Calculations on ordered In0.2Ga0.4Al0.4N [R3m] with GW (G₀W₀@HSE06) yield a theoretical minimum direct energy gap of 2.454 eV.
Calculations on Ba2AgCuAl6 intermetallic [R-3m] with PET-OMat-S (machine-learned potential) (remark: without LO-TO splitting) yield a highest Γ-point phonon frequency of 412 1/cm.
Calculations on LaY4Ag [P4/mmm] with DFT-r2SCAN yield a bulk resistivity × MFP, c direction of 21.82 10⁻¹⁶ Ω m².
In experiments on unstrained NbCr2 (Fd-3m), the volume is 14.13 Å³/atom (diffraction). With DFT-PBEsol, we obtain for C15 NbCr2 ((001) biaxial strain, ε = +0.5%) a volume per atom of 14 Å³/atom.
With DFT-PBEsol, we obtain for copper magnesium aluminum sulfide (CuMg2AlS4) [I-4] a formation energy from the elements of -1.1 eV/atom.
With DFT-PBEsol, we obtain for magnesium tin sulfide (Mg2Sn3S5) [R-3m] a formation energy from the elements of -0.8 eV/atom.
With DFT-HSE06, we obtain for ordered Ba0.5Ca0.5Au2Si2 [Cmmm] a theoretical bandgap of 0.0 eV.
With HLE17, we obtain for BeCdGeS3O [P1] a theoretical bandgap of 2.4 eV.